C2Cl4N3P in Cmcm, at 6 GPa by TASK -> calculated energy gap 4.1 eV
CoRu3Sc2 in R-3m, uniaxial [0001] strain of -1% by HSE06 hybrid DFT -> calculated energy gap 0.0 eV
NiPdCo2Fe4 in P4mm by DFT-LDA -> calculated energy gap 0.0 eV
MgZnCo4S8 in F-43m, -3% biaxial strain in the (111) plane, other dimensions held by HSE06 hybrid DFT -> calculated energy gap 1.5 eV
fcc Ar in Fm-3m by HSE06+D3 -> calculated energy gap 10.2 eV [expt.: band gap = 14.16 eV (limit of the j=3/2 exciton series)]
Al3InSb3As in P3m1 by CAM-B3LYP -> calculated energy gap 2.9 eV
Ga2SbAs in Cm by HSE06 hybrid DFT -> calculated energy gap 0.0 eV [expt.: GaAs0.5Sb0.5 (alloy, F-43m): band gap = 0.81 eV]
indium(III) antimonide by HSE06 hybrid DFT -> calculated energy gap 0.3 eV [expt.: band gap = 0.18 eV (sphalerite, at Γ)]
Au6PtAg in I4/mmm, in the unit cell of MgPtAu6 by r2SCAN meta-GGA -> calculated energy gap 0.0 eV
ScHg2AgSe2S2 in P1 by HSE06 hybrid DFT -> calculated energy gap 1.7 eV
CsLi2ICl2 in I-42m by HSE06 hybrid DFT -> calculated energy gap 5.6 eV
ZnPb4Se4Te in P3m1 by HSE06 hybrid DFT -> calculated energy gap 1.4 eV
Na8SF6 in R-3, on the lattice of Ag8SF6 by HSE06 hybrid DFT -> calculated energy gap 4.1 eV
Al3PtCoPdHf3 in P-6 by DFT (PBEsol) -> calculated energy gap 0.0 eV
CsCl-type indium(III) phosphide by HSE12s -> calculated energy gap 0.0 eV [expt.: InP (sphalerite, F-43m): band gap = 1.3 eV]
HgZnBeSe3 in Cm by DFT-LDA -> calculated energy gap 0.7 eV